We ran PBE on tetragonal Nb2Rh (No. 140) and found that its theoretical density is 9.25 g/cm3, its energy relative to competing phases is 70 meV per atom, its cohesive energy of the solid is 6.83 eV/atom and its DOS at EF is 0.87 per eV per atom.

We ran r2SCAN on NiRh3Be3 (R-3) and found that its cell volume per atom is 10.6 Å³/atom.

When trigonal BeBC (No. 164) is calculated with PBE, the bulk modulus K is 236 GPa.

We ran r²SCAN+U on orthorhombic BaCrF4 (No. 36) and found that its magnetic moment per atom is 0.00 μB/atom.

We ran r²SCAN+rVV10 on monoclinic CsMnCu3As2 (No. 11) and found that its formation energy from the elements is -0.30 eV/atom.

We ran r²SCAN+rVV10 on monoclinic Cs4PtO4 (No. 12) and found that its cell volume per atom is 23.7 Å³/atom.

We ran the Hubbard-I limit (on PBEsol, with multiplets scaled to measurement) on tetragonal Eu2MoO6 (No. 121) and found that its charge transfer energy ΔCT from the occupied bands to the 4f shell is 3.4 eV and its lanthanide valence in the Hubbard-I approximation is 3.

When trigonal SrLaCuH6 (No. 156) is calculated with r²SCANh, the formation energy from the elements is -0.48 eV/atom.

When Fe4SiP3 (Pm) is calculated with r2SCAN, the theoretical density is 6.27 g/cm3, the energy relative to competing phases is 27 meV per atom, the cohesive energy of the solid is 4.56 eV/atom and the DOS at EF is 0.38 per eV per atom.

We ran r²SCANh on monoclinic CaCuAlN2 (No. 10) and found that its cell volume per atom is 11.7 Å³/atom.

We ran HSE06 on tetragonal LiBiO2 (No. 129) and found that its calculated band-gap energy is 1.68 eV.

We ran G₀W₀@r²SCAN (with r²SCAN's spin-orbit coupling added) on trigonal Ba3P2S8 (barium orthothiophosphate) (No. 164) and found that its calculated min. direct gap (G0W0, incl. SOC) is 3.74 eV and its calculated G₀W₀+SOC gap difference Eg(direct) − Eg(fundamental) is 0.00 eV.

We ran r²SCAN+rVV10 on monoclinic CuCl2 (copper(II) chloride) (No. 14) and found that its spin-spiral stabilization energy relative to the most stable collinear configuration is 0.0 meV per magnetic atom, its magnitude of the spin-spiral wave vector q is 0 ° per nm, its deviation from collinearity of the nearest mutually rotated spins in the spin spiral is 0.00 ° and its fractional lowering of the spin-twist energy by competing exchange is 55 %.

When orthorhombic Tl2TeS3 (No. 62) is calculated with r²SCAN+rVV10, the theoretical density is 6.44 g/cm3, the energy relative to competing phases is -34 meV per atom and the cohesive energy of the solid is 3.02 eV/atom.

We ran r2SCAN on tetragonal LiNiPdF6 (No. 102) and found that its highest magnetic moment on any atom is 1.69 μB and its μ0M is 0.12 T.

When rhombohedral CeMg3Al3C3 (No. 166) is calculated with r2SCAN, the theoretical density is 3.50 g/cm3, the energy relative to competing phases is 42 meV per atom, the cohesive energy of the solid is 4.48 eV/atom and the DOS at EF is 0.27 per eV per atom.

When orthorhombic CsInSnCl6 (No. 33) is calculated with HSEsol, the formation energy from the elements is -1.41 eV/atom.

We ran r2SCAN on triclinic TiSiTe3 (No. 2) and found that its magnetic moment per atom is 0.00 μB/atom.

When RbTlSbF5 (Cm) (gap: HSE06, wavelength: 589, thickness: 500) is calculated with an independent-particle absorption spectrum (r²SCAN+rVV10, shifted to HSE06's gap), the calculated absorption onset relative to the band gap is 0.18 eV, the variation of the optical absorption onset with polarisation is 0.37 eV, the absorption coefficient at 589 nm is 0.00 per μm, the theoretical maximum solar cell efficiency for a film 500 nm thick is 0.0 %, the n at 589 nm is 1.76 and the optical birefringence at 589 nm is 0.052.

We ran r²SCAN+rVV10 on Rb2LiTaO4 (I-4) and found that its theoretical density is 5.08 g/cm3, its energy relative to competing phases is 32 meV per atom and its cohesive energy of the solid is 5.39 eV/atom.

Experimentally, PbF2 (Pnma) has a volume of 16.01 Å³/atom (diffraction). When alpha-PbF2 (Pnma) is calculated with r2SCAN, the cell volume per atom is 16.0 Å³/atom.

When tetragonal HgBeSiS4 (No. 82) is calculated with HSE06, the calculated band-gap energy is 2.89 eV.

We ran r²SCAN+U on monoclinic LiFeF5 (No. 15) and found that its cell volume per atom is 11.6 Å³/atom.

When monoclinic CaFeO2Cl (No. 12) is calculated with PBEsol+DMFT at 600 K, paramagnetic, the largest unscreened (instantaneous) local moment along one axis within DMFT is 4.72 μB, the largest long-lived local moment of the paramagnet along a single axis from dynamical mean-field theory is 4.7 μB and the PM-phase electronic gap within DMFT is 3.8 eV.

When monoclinic Ca2HgTeO6 (No. 14) is calculated with r2SCAN, the formation energy from the elements is -1.96 eV/atom.

When triclinic RbFeSi2O6 (No. 1) is calculated with r²SCAN+U, the formation energy from the elements is -2.63 eV/atom.

When orthorhombic CrVO4 (chromium vanadate) (No. 65) is calculated with r2SCAN, the theoretical density is 4.82 g/cm3, the energy relative to competing phases is 69 meV per atom, the cohesive energy of the solid is 5.68 eV/atom and the DOS at EF is 0.33 per eV per atom.

We ran HSEsol on orthorhombic Cs2MgPt2Se4 (No. 69) and found that its formation energy from the elements is -1.01 eV/atom.

We ran r2SCAN on half-Heusler LiGaSn and found that its theoretical density is 4.98 g/cm3, its cohesive energy of the solid is 2.81 eV/atom and its DOS at EF is 0.03 per eV per atom.

When orthorhombic NdTaO4 (neodymium tantalate) (No. 62) is calculated with r²SCAN+rVV10, the formation energy from the elements is -3.51 eV/atom.

We ran HSE06 on orthorhombic sodium tetrafluoroborate and found that its calculated band-gap energy is 10.54 eV.

When monoclinic HgSeS2 (No. 15) is calculated with r2SCAN, the calculated smallest valence-to-conduction band separation at the same k-point is 1.25 eV.